Computed values

cubic TiCu2Zn in No. 225 / r²SCAN+rVV10 / magnetic moment per atom: 0.00 Bohr magnetons per atom
BaPbLuTaO6 in R3 / r²SCAN / magnetic moment per atom: 0.00 Bohr magnetons per atom
K2Ag3BH4 in P3 / r²SCAN+rVV10 / minimum ħω_p over polarizations: 0.50 eV / fraction of incident solar radiation absorbed by a flat surface: 37 % / plasmonic figure of merit −ε′/ε″ at 633 nm: 4.29 / spectral reflectance at 633 nm: 67 % / daylight transmittance at a film thickness of 10 nm: 91 % / absolute reflectance anisotropy between polarizations at 633 nm: 76 points
cubic RuP3 in No. 204 / GGA-PBEsol / mean linear thermal expansion coefficient at room temperature (full QHA, PBEsol): 3.7 10⁻⁶/K / proportion of the expansion from γ > 0 modes offset by γ < 0 modes at room temperature in PBEsol: 39 %
Ba2TiSnO6 in P4mm / an independent-particle absorption spectrum (r²SCAN, shifted to G0W0's gap) (remark: by direct transitions alone, 0.80 eV above the indirect gap) / photon energy at α = 1 × 10⁴ cm⁻¹: 5.30 eV
trigonal Sr3O2(CN2) in No. 164 / HSE06 / computed Eg^dir: 4.76 eV
Al3VO7 in R3m / r²SCAN, at 300 K with vibrations / mean atomic volume at room temperature (r²SCAN, lattice vibrations included): 11.00 Å3/atom
antifluorite Li2S in Fm-3m / r²SCAN / ΔHf: -1.51 eV per atom; vs measured: formation enthalpy -445.6 kJ/mol
YThSe2 in R-3m / r²SCAN / computed bandgap energy: 0.00 eV
orthorhombic CaNiZnSi in No. 63 / r²SCAN, for the best-conducting or the mean polarisation (remark: above a zero of ε1 at 4.19 eV that is too damped to count) / lowest plasmon energy for the most conductive or the average polarisation: 13.87 eV
cobalt triantimonide skutterudite / r²SCAN / mean atomic volume: 23.2 Å3/atom; vs measured: volume 23.05 Å³/atom (diffraction)
trigonal TlSrBiCl6 in No. 143 / r²SCAN+rVV10 / mean atomic volume: 26.1 Å3/atom